With r2SCAN, we obtain for In3Al2P3Sb2 (Imm2, No. 44) (-0.5% uniaxial deformation along [100]) a calculated smallest direct gap of 0.901 eV.
Calculations on Sc3Ga2Al2N7 (R3m) with BEEF-vdW yield a calculated smallest direct gap of 1.413 eV.
With evGW0@r²SCAN, we obtain for Li3LaAs2 (P-3m1, No. 164) a calculated smallest direct gap of 1.421 eV and a median energy of optical excitations of 3.889 eV.
With HSE06, we obtain for α-Si3N4 (+5.4% [0001]/[11-20] shear strain) a calculated smallest direct gap of 6.072 eV, a strain-induced change in total energy of 13.03 meV/atom and a τ of 7.446 GPa. Experimentally, unstrained Si3N4 (P31c) has an optical gap of 5.6 eV (powder, diffuse reflectance edge).
With HSE06, we obtain for Ga7P2As4Sb (R3m, No. 160) a calculated smallest direct gap of 0.514 eV.
With LDA, we obtain for PtS2 (P63mc) (on the lattice of PbS2) (remark: doubtful: it relaxed to a cell whose proportions differ from the given one's by over 8%) a calculated smallest direct gap of 0.698 eV.
Calculations on β-quartz SiO2 with HSE06 yield a calculated smallest direct gap of 7.693 eV. As measured, SiO2 (P42/mnm) has an optical gap of 8.75 eV (single crystal, 290 K, optical absorption threshold).
Calculations on MgHfPb2O6 (F-43m, No. 216) with HSE06 yield a calculated smallest direct gap of 2.681 eV and a median energy of optical excitations of 8.089 eV.
Calculations on Rb2K2AuBr2Cl (P2/m) (+2.4% biaxial strain in the (001) plane) with LDA yield a calculated smallest direct gap of 3.170 eV.
Calculations on Li2Ge4O9 (Pca21, No. 29) with PBEsol yield a calculated smallest direct gap of 2.940 eV.
Calculations on C4H11NO2 (P21/c, No. 14) (pressure: 1.5 GPa) with DD-r²SCANH yield a calculated smallest direct gap of 9.225 eV.
Calculations on alpha-CF4 (C2/c, No. 15) (pressure: 1 GPa) with HSE06+D3 yield a calculated smallest direct gap of 12.16 eV.
With HSE06, we obtain for BaRhO6I (P312, No. 149) (pressure: 15 GPa) (remark: doubtful: two programs disagree under PBEsol) a calculated smallest direct gap of 4.153 eV.
With HSE06, we obtain for LiSbF6 (Fm-3m, No. 225) a calculated smallest direct gap of 7.463 eV.
With evGW@r²SCAN, we obtain for KAlSe2 (I-42d) (at 4 GPa) a calculated smallest direct gap of 4.890 eV.
Calculations on C14H18Br2At2N2 (P-1, No. 2) (pressure: 3 GPa) with HSE06 (remark: doubtful: the cell isn't fully relaxed) yield a calculated smallest direct gap of 3.320 eV and a hole effective mass (harmonic mean over directions) of 1.530 mₑ.
With SCAN+rVV10, we obtain for Sc2AlGaN4 (Pm) (at 10 GPa) a calculated smallest direct gap of 2.112 eV.
With M06-HF, we obtain for Pb3HgSSe3 (Pm, No. 6) (lattice parameters set to Cd3HgSSe3 values) a calculated smallest direct gap of 5.783 eV and a median energy of optical excitations of 9.104 eV.
With DD-r²SCANH, we obtain for BaAl2TiO6 (R-3, No. 148) a calculated smallest direct gap of 6.506 eV.
Calculations on CS14 (R-3m, No. 166) (pressure: 0.5 GPa) with SCAN yield a calculated smallest direct gap of 2.924 eV.
With CAM-B3LYP, we obtain for stibnite Sb2S3 a calculated smallest direct gap of 4.227 eV and a median energy of optical excitations of 6.311 eV. Experiment gives Sb2S3 (Pnma) a smallest direct gap of 1.72 eV (single crystal, direct, optical absorption).
With HSE06, we obtain for Ga7P2As3Sb2 (Cm, No. 8) (pressure: 0.5 GPa) a calculated smallest direct gap of 0.982 eV and a median energy of optical excitations of 4.557 eV.
Calculations on Hf2SiGeO8 (I-4m2, No. 119) with PBEsol+U yield a calculated smallest direct gap of 4.992 eV.
Calculations on Cd5S2Se3 (I4/mmm) with r²SCAN+rVV10 (remark: doubtful: the gap is so narrow that the bands may be crossed or inverted) yield a calculated smallest direct gap of 1.037 eV.
With HSE06+D3, we obtain for PbI4 (I-42m) a calculated smallest direct gap of 1.918 eV.
With DD-RSH-CAM, we obtain for Sn3P4 (P-43m, No. 215) ((111) biaxial strain, ε = -0.8%) a calculated smallest direct gap of 1.390 eV and a median energy of optical excitations of 4.133 eV.
Calculations on PbSnO3 (I4/mcm, No. 140) with PBEsol yield a calculated smallest direct gap of 2.078 eV. In experiments on PbSnO3 (Fd-3m), the band gap is 2.8 eV (powder, UV-vis diffuse reflectance).
Calculations on CuAuAl2Se4 (I-4, No. 82) (pressure: 2 GPa) with PBE0 yield a calculated smallest direct gap of 2.530 eV.
With HSE06+D3(BJ), we obtain for C7H6N4Se (P-1) a calculated smallest direct gap of 2.668 eV and a hole effective mass (harmonic mean over directions) of 2.251 mₑ.
Calculations on Hg2SiTe4 (I-42m, No. 121) with AM05 yield a calculated smallest direct gap of 0.973 eV.
Calculations on Li3PO4 (Pnma) (+3% biaxial strain in the (010) plane, other dimensions held) with vdW-DF yield a calculated smallest direct gap of 5.905 eV. Measurements on unstrained Li3PO4 (Pnma) find an optical gap of 8.16 eV (single crystal, 293 K, optical absorption edge at K = 100 cm-1).
With B3LYP, we obtain for Mg2Hg2ZnSe5 (Imm2) a calculated smallest direct gap of 1.898 eV.